DFT results

Calculations on scheelite-type BaMoO4 [I41/a] (+3% uniaxial strain along [100], other dimensions held) with PET-MAD-S 1.6 (machine-learned potential) yield an energy relative to the unstrained cell of 4.233 meV/atom and a uniaxial stress, positive in tension of 2.647 GPa. As measured, BaZrO3 (Pm-3m) has a volume of 14.73 Å³/atom (diffraction). With PBEsol+U, we obtain for cubic BaZrO$_3$ a volume of 14.6 Å³/atom. Calculations on Ba$_2$MnB$_2$O$_6$ [C2/m, No. 12] ((110)-layered antiferromagnetic order) with PBEsol yield a volume of 12.7 Å³/atom. Calculations on Ba3Ga3Si2SbO14 [P321] with revTPSS yield a theoretical smallest direct gap of 3.878 eV. Calculations on CaMgNiGa$_2$ [P4/mmm, No. 123] with PET-OMat-S (machine-learned potential) yield a lowest optical phonon at the zone centre (negative if imaginary) of -27.15 cm⁻¹. With PBEsol, we obtain for Ca$_3$N$_2$ [P6$_3$/mmc, No. 194] a volume of 18.7 Å³/atom. With rVV10, we obtain for C2H6N4S2 [P21/c] an energy of formation of -0.03 eV/atom. With PBEsol, we obtain for WZn$_6$ [Fm$\bar{3}$m, No. 225] a density of states within about 0.2 eV of the Fermi level of 0.564 states/eV per atom, a shear modulus (Hill average) of 55.77 GPa, a Young's modulus (Hill average) of 144.3 GPa, an elastic constant C11 of 159.3 GPa, an elastic constant C12 of 95.38 GPa and an elastic constant C44 of 80.97 GPa. With HSE06, we obtain for Au$_2$CdGeS$_4$ [I$\bar{4}$2m, No. 121] a volume of 22.7 Å³/atom. With TASK, we obtain for YBO$_3$ [R$\bar{3}$c, No. 167] a mean electron mass of 1.19 m_e. Calculations on SnBiS [C2/m, No. 12] (at 1.5 GPa) with TM yield a density of states within about 0.2 eV of the Fermi level of 0.228 states/eV per atom. With r2SCAN+D3(BJ)-ATM, we obtain for Cs$_2$CdSnTeSe$_3$ [P2$_1$, No. 4] (remark: doubtful: it includes the strain energy of another functional's geometry) an energy relative to the Cm order of -2.413 meV/atom.